YPt7Sb2P2 (space group I4/mmm) by r2SCAN -> cell volume per atom 19.0 Å3/atom
Ti11Au4Zn9 (space group Cmmm) by r2SCAN -> cell volume per atom 16.0 Å3/atom
Sc2MnIr3 (space group P63/mmc) by r2SCAN -> cell volume per atom 16.2 Å3/atom
Sr2CaIrO6 (space group Fm-3m) by r2SCAN -> cell volume per atom 13.9 Å3/atom
La3Pt2Sn3 (space group Cmcm) by r2SCAN -> cell volume per atom 26.3 Å3/atom
Sc2MgZr3 (space group Cmcm) by r2SCAN -> cell volume per atom 23.6 Å3/atom
KNaFe2Cl6 (space group C2/c) by r2SCAN+U+rVV10 -> cell volume per atom 25.6 Å3/atom
IrSbS (space group Pbca) by r2SCAN -> cell volume per atom 19.0 Å3/atom; vs observed: IrSbS (Pca21): volume 18.23 Å³/atom (diffraction)
Ba6Te3SCl2 (space group C2/m) by r2SCAN+rVV10 -> cell volume per atom 37.1 Å3/atom
Ba3CoN3 (space group P63/m) by r2SCAN -> cell volume per atom 22.8 Å3/atom
Nb2Pd9Sb (space group P4/mmm) by r2SCAN -> cell volume per atom 15.7 Å3/atom
Cd3SnS2F6 (space group C2/m) by r2SCAN -> cell volume per atom 17.1 Å3/atom